Calculated properties

Formula	Symmetry	System	experimental value	Functional	Remark	Result
GaTl2NaF6	P-3m1	-	-	PBEsol	-	electron effective mass 0.66 m_e
Sn2HfSe6	C2/m	-	-	rVV10	-	shear modulus (Hill average) 16.16 GPa; Young's modulus (Hill average) 41.89 GPa; Poisson's ratio (Hill average) 0.296
La2Na2Se3S	Cm	-	-	r²SCAN	doubtful	electron effective mass 0.63 m_e
Rh6Li3Si2Ge	Immm	-	-	HSE06	-	density of states within about 0.4 eV of the Fermi level 0.189 states/eV per atom; shear modulus (Hill average) 119.3 GPa; Young's modulus (Hill average) 300.4 GPa; highest zone-centre vibration of the computed cell 505.3 cm⁻¹; energy of mixing from LiRh2Ge and LiRh2Si in the Fm-3m structure 2.466 meV/atom; Poisson's ratio (Hill average) 0.259
ZnTlAlS3Te	P1	-	-	r²SCAN	doubtful	hole mass (harmonic mean over directions) 0.342 m_e
B3N2P	C222	-	-	rev-vdW-DF2	-	theoretical band gap 1.43 eV
SrPdAuSiGe	C2	-	-	PBEsol+DMFT	-	largest lasting moment of a d shell in the paramagnet 0.013 μB; largest instantaneous moment of a d shell 0.674 μB; mass enhancement of the quasiparticles 1.006
GaRuSr2	R3m	-	-	PBEsol	-	resistivity at 300 K 31.4 μΩ cm
Cu2PtHf	P4/mmm	-	-	r²SCAN	-	theoretical band gap 0.00 eV
Rh3La2Ge	R-3m	-4.5% (0001) biaxial strain, out-of-plane dimension fixed	-	HSEsol	-	density of states within about 0.2 eV of the Fermi level 0.397 states/eV per atom; energy relative to the unstrained cell 76.76 meV/atom; mean in-plane stress, positive in tension -16.90 GPa
PtZrSe2Te2	P3m1	-	-	SCAN+rVV10	-	density of states within about 0.2 eV of the Fermi level 0.182 states/eV per atom
NiCoO2	R-3m	-	-	LDA	-	volume 9.0 Å³/atom
SrBiAsO6	P312	-	-	BEEF-vdW	-	theoretical band gap 1.48 eV
GaAl3N3As	P3m1	-0.8% biaxial strain in the (0001) plane	-	PBEsol	-	lowest optical phonon at the zone centre (negative if imaginary) 55.40 cm⁻¹
Al6GaBN8	F-43m	-	-	PBEsol	-	theoretical smallest direct gap 3.095 eV
Ir3Cr	P2/m	-	-	PBEsol+SOC	not the ground state	density of states within about 0.4 eV of the Fermi level 1.045 states/eV per atom; largest spin moment on one atom 1.267 μB; largest orbital moment on one atom, in size 0.062 μB
SnNi	Pmmn	-	-	HSE06	-	density of states within about 0.2 eV of the Fermi level 0.275 states/eV per atom; mean Fermi velocity 8.048 10⁵ m/s
Cu3BaSi	R3m	-	-	r²SCAN	-	volume 19.5 Å³/atom
HfZrSnC	P-6m2	-	-	optB88-vdW	-	formation energy -0.85 eV/atom
chalcopyrite AlCuTe2	-	(001)-plane biaxial strain: -2.4%	unstrained AlCuTe2 (I-42d): band gap 2.06 eV	r²SCAN	-	theoretical smallest direct gap 1.737 eV
Ca2Pb2IBr7	Cm	-	-	HSE06+D3(BJ)	-	volume 33.7 Å³/atom
FrNaCuPo2	I-4m2	-	-	PET-MAD-S 1.6 (machine-learned potential)	doubtful: it relaxed to a cell whose proportions differ from the given one's by over 8%	shear modulus (Hill average) 6.03 GPa; Young's modulus (Hill average) 16.64 GPa; elastic constant C11 34.05 GPa; elastic constant C12 16.80 GPa; elastic constant C13 20.30 GPa; elastic constant C33 24.50 GPa
AlZnAsS	R3m	(0001)-plane biaxial strain: -1.2%	-	r²SCAN	-	energy relative to the unstrained cell 3.327 meV/atom; mean in-plane stress, positive in tension -2.060 GPa
Cd5Be3S8	R3m	-	-	r²SCAN	-	hole mass (harmonic mean over directions) 0.515 m_e
tetragonal rutile SnO2	-	ε_[001] = +1.2%, uniaxial	-	rigid-ion Morse (force field)	-	energy relative to the unstrained cell 1.848 meV/atom; uniaxial stress, positive in tension 4.108 GPa
Cs2CaH2F2	I4/mmm	at 1 GPa	-	PBEsol	-	static dielectric constant 8.1
In4Au2Cu	R-3m	-	-	r²SCAN	-	volume 21.8 Å³/atom
ordered Mg0.5Zn0.5O	Pmmn	(100)-plane biaxial strain: +0.75%	Mg0.5Zn0.5O (alloy, P63mc): band gap 4.5 eV (film)	LDA	-	theoretical band gap 2.70 eV
Zn4S2SeTe	Cm	at the lattice parameters of Sn4S2SeTe	-	HSE06	-	theoretical band gap 1.76 eV
La4Te3SeCl4	Fmm2	-	-	rVV10	-	formation energy -2.02 eV/atom
TaLiNa2O4	Cm	-	-	SevenNet-l3i5 (machine-learned potential)	-	bulk modulus 61 GPa
SbTe5	P2/m	(001)-plane biaxial strain: +2%	-	HSEsol	-	volume 31.7 Å³/atom